Simulation summary

hafnium bromide (HfBr2) (No. 225)
functional: AM05
density of states within about 0.2 eV of the Fermi level: 1.505 states/eV per atom

antiperovskite MgCNi3, at 6 GPa
functional: r²SCAN
density of states within about 0.2 eV of the Fermi level: 0.826 states/eV per atom
Drude plasma energy (mean over directions): 3.534 eV
resistivity times mean free path, ρλ (mean over directions): 10.82 10⁻¹⁶ Ω m²
measured: MgCNi3 (Pm-3m) at ambient pressure: plasma energy = 2.11 eV (polycrystal, 300 K, Drude-Lorentz fit to infrared conductivity)

AgCuSn2 (P-3m1)
functional: GGA-PBE
density of states within about 0.2 eV of the Fermi level: 0.360 states/eV per atom
mean Fermi velocity: 10.25 10⁵ m/s

AlB2-type ScB2, sheared by +3% between the [11-20] and [0001] axes
functional: r²SCAN
density of states within about 0.2 eV of the Fermi level: 0.281 states/eV per atom
mean Fermi velocity: 6.298 10⁵ m/s
Drude plasma energy (mean over directions): 5.576 eV
resistivity times mean free path, ρλ (mean over directions): 10.60 10⁻¹⁶ Ω m²
energy relative to the unstrained cell: 5.338 meV/atom
shear stress: 5.684 GPa

LiGa (Fd-3m)
functional: r²SCAN
remark: doubtful
density of states within about 0.2 eV of the Fermi level: 0.079 states/eV per atom
Drude plasma energy (mean over directions): 2.008 eV

rock salt LuS
functional: GGA-PBEsol
density of states within about 0.2 eV of the Fermi level: 0.404 states/eV per atom
mean Fermi velocity: 9.639 10⁵ m/s
Drude plasma energy (mean over directions): 7.418 eV
resistivity times mean free path, ρλ (mean over directions): 9.194 10⁻¹⁶ Ω m²

CsCl-type MgRh
functional: optB88-vdW
remark: doubtful
density of states within about 0.2 eV of the Fermi level: 0.611 states/eV per atom
mean Fermi velocity: 5.981 10⁵ m/s

TiIrAl2 intermetallic (No. 119)
functional: GGA-PBE
density of states within about 0.2 eV of the Fermi level: 0.473 states/eV per atom
mean Fermi velocity: 4.337 10⁵ m/s